{"compound": "Ge5Si9", "space_group": "R3m, no. 160", "system": "-3% biaxial strain in the (10-10) plane", "method": "PBE", "volume per atom [Å3/atom]": 20.6}
{"compound": "SiO2", "space_group": "P6222", "system": "at 5 GPa", "method": "Vashishta (force field)", "volume per atom [Å3/atom]": 12.2, "measured": "SiO2 (P6222) at ambient pressure: volume 13.23 Å³/atom (diffraction)"}